{"compound": "Co3SeS4", "space_group": "R3m", "method": "r²SCAN", "calculated bandgap energy [eV]": 0.00}
{"compound": "Al2Te3", "space_group": "Cmc21", "method": "HSE", "calculated bandgap energy [eV]": 2.38, "measured": "Al2Te3 (phase not stated): band gap 2.5 eV"}
{"compound": "SrAgSeF", "space_group": "P4/nmm", "method": "an optimally tuned hybrid with spin-orbit coupling", "calculated bandgap energy [eV]": 2.59}
{"compound": "KNbSe2", "space_group": "R3m", "method": "HSE", "calculated bandgap energy [eV]": 1.21}
{"compound": "Ba2FeTaO6", "space_group": "Fm-3m", "method": "HSE", "calculated bandgap energy [eV]": 3.45}
{"compound": "GeSe2", "space_group": "P42/nmc", "method": "HSE06+D3", "calculated bandgap energy [eV]": 1.15, "measured": "GeSe2 (amorphous): optical gap 2.2 eV (optical absorption)"}
{"compound": "YAM (Y4Al2O9)", "method": "DD-r2SCANH with spin-orbit coupling", "calculated bandgap energy [eV]": 7.45}
{"compound": "spinel Y2CdS4", "system": "start: r²SCAN", "method": "GW (G0W0@r2SCAN)", "calculated bandgap energy [eV]": 2.70}
{"compound": "TiCu4Po4", "space_group": "P-43m", "method": "HSE", "calculated bandgap energy [eV]": 1.33}
{"compound": "AlCrS3", "space_group": "P3m1", "method": "r2SCAN+rVV10", "calculated bandgap energy [eV]": 1.31}
{"compound": "RbHf2N3", "space_group": "I4/mmm", "method": "HSE", "calculated bandgap energy [eV]": 2.39}
{"compound": "Ta18As5Se4", "space_group": "P4/nmm", "method": "r2SCAN+rVV10", "calculated bandgap energy [eV]": 0.00}
{"compound": "Fe10Pd17Al3", "space_group": "C2", "method": "r²SCAN", "calculated bandgap energy [eV]": 0.00}
{"compound": "antiperovskite La3AlN", "space_group": "Pm-3m", "method": "r²SCAN", "calculated bandgap energy [eV]": 0.00}
{"compound": "Ca3Si2O7", "space_group": "Ima2", "method": "HSE", "calculated bandgap energy [eV]": 6.43}
{"compound": "Mg2CdTeSe2", "space_group": "Pmn21", "method": "HSE", "calculated bandgap energy [eV]": 1.94}
{"compound": "Zn3WN4", "space_group": "Pmn21", "method": "G0W0 with spin-orbit coupling", "calculated bandgap energy [eV]": 3.78, "measured": "band gap 4.0 eV (powder, diffuse reflectance)"}
{"compound": "BaTe3O9", "space_group": "Pnma", "method": "HSE", "calculated bandgap energy [eV]": 3.47}
{"compound": "HoCoSi", "space_group": "Pnma", "method": "r²SCAN", "remark": "4f levels left out", "calculated bandgap energy [eV]": 0.00}
{"compound": "Yb2AlTaO6", "space_group": "P21/c", "method": "DD-RSH-CAM with spin-orbit coupling", "calculated bandgap energy [eV]": 2.61}
{"compound": "Mg6PdTi5Br36", "space_group": "P321", "method": "HSEsol", "calculated bandgap energy [eV]": 2.31}
{"compound": "BP", "space_group": "P63mc", "method": "HSE", "calculated bandgap energy [eV]": 2.06, "measured": "BP (adamantine, F-43m): band gap 2.0 eV (300 K)"}
{"compound": "CsLa2SbTe2", "space_group": "P-3m1", "method": "HSE", "calculated bandgap energy [eV]": 1.06}
{"compound": "GaAl2N3", "space_group": "Cmc21", "method": "evGW0", "calculated bandgap energy [eV]": 5.55, "measured": "GaAl2N3 (alloy, P63mc): band gap 4.87 eV (film, optical transmittance and reflectance)"}
{"compound": "Fe2Ga3", "space_group": "P-3m1", "method": "r²SCAN", "calculated bandgap energy [eV]": 0.00}
{"compound": "SnS", "space_group": "Ama2", "method": "HSE", "calculated bandgap energy [eV]": 0.70, "measured": "SnS (Pnma): band gap 1.08 eV (300 K, optical absorption)"}
{"compound": "CrVO4-type InPO4", "space_group": "Cmcm", "method": "HSEsol", "calculated bandgap energy [eV]": 4.58, "measured": "band gap 4.5 eV (orthorhombic)"}
{"compound": "CoSeS", "space_group": "P213", "method": "r²SCAN", "calculated bandgap energy [eV]": 0.00}
{"compound": "LuY3Cu4Mg12S20", "space_group": "Pmm2", "method": "HSE", "calculated bandgap energy [eV]": 2.51}
{"compound": "MgIn2SnAs4", "space_group": "I-42m", "method": "HSE", "calculated bandgap energy [eV]": 0.92}
{"compound": "ScRhO3", "space_group": "P21/c", "method": "HSE", "calculated bandgap energy [eV]": 3.36}
{"compound": "Gd3YO6", "space_group": "R-3", "method": "HSE", "calculated bandgap energy [eV]": 5.52}